DFT results

| Compound | Space group | Case | Theory | Remark | Magnetization M [μB/atom] | experimental value |
|---|---|---|---|---|---|---|
| hexagonal Co3ZnGe2 | P6/mmm, no. 191 | - | DFT-PBEsol | - | 0.17 | - |
| trigonal SnAl2Fe3 | P-3m1, no. 164 | - | DFT (r2SCAN) | - | 1.00 | - |
| cubic CuTi3 | Fm-3m, no. 225 | - | LAK | doubtful: the cells may be in different spin or electronic states, so their differences needn't come from the stated change | 1.26 | - |
| CsCl-type CoSi | Pm-3m, no. 221 | - | DFT (r2SCAN) | - | 0.47 | - |
| ZnFe7N2 | I4/mmm | - | hybrid DFT (HSE06) | - | 1.91 | - |
| rhombohedral MnTlF6 | R-3, no. 148 | - | r2SCAN+rVV10 | - | 0.50 | - |
| cubic AlNiRuTi | F-43m, no. 216 | lattice parameters set to TiRuRhAl values | mTASK | - | 0.23 | - |
| Heusler Co2FeGe | - | uniaxially strained by +2.4% along [110] | LAK | - | 1.50 | unstrained Co2FeGe (Fm-3m): saturation moment per atom 1.427 μB (polycrystal, 1.8 K, VSM) |
| NaTbO2 | I41/amd | - | PBEsol+SOC | - | 1.48 | - |
| orthorhombic In2Ir3CoZr2 | C222, no. 21 | (010)-plane biaxial strain: +3% | mBEEF | - | 0.17 | - |
| 1T-VS2 | P-3m1 | - | DFT (LDA) | - | 0.00 | - |
| orthorhombic ordered LaCo2Sb1.5As0.5 | Amm2, no. 38 | - | hybrid DFT (HSE06) | doubtful: it relaxed to a cell whose proportions differ from the given one's by over 8% | 0.75 | - |
| rhombohedral SnNiF6 | R-3, no. 148 | P = 2.5 GPa | hybrid DFT (HSE06) | - | 0.25 | - |
| tetragonal Cu8Co | I4/mmm, no. 139 | - | DFT-PBEsol | - | 0.12 | - |
| 1T-VTe2 | P-3m1, no. 164 | (0001)-plane biaxial strain: -4.5% | MS0 | - | 0.48 | - |
| MoAu5 | P2/m | - | DFT-PBEsol | - | 0.26 | - |
| TiAg2 | Cmcm | - | PBEsol+SOC | not the ground state | 0.19 | - |
| TiAu2 | I4/mmm | +2.4% biaxial strain in the (100) plane, other dimensions held | AM05 | - | 0.12 | - |
| corundum V2O3 | R-3c | -3% biaxial strain in the (10-10) plane | hybrid DFT (HSE06) | - | 0.80 | - |
| monoclinic Au4Cr | C2/m, no. 12 | - | DFT-PBEsol | - | 0.00 | - |
| trigonal MoNaCsCl6 | P312, no. 149 | (0001)-plane biaxial strain: -2.4% | DFT (r2SCAN) | - | 0.22 | - |
| orthorhombic FeNa2Br4 | Cmmm, no. 65 | - | hybrid DFT (HSE06) | - | 0.57 | - |
| monoclinic V3HfS3Se5 | Pm, no. 6 | lattice parameters set to HfPt3S3Se5 values | HISS | - | 0.30 | - |
| full-Heusler GaMnCo2 | - | (111)-plane biaxial strain: -2% | TPSS | - | 1.02 | unstrained GaMnCo2 (cubic Heusler, Fm-3m): saturation moment per atom 1.01 μB |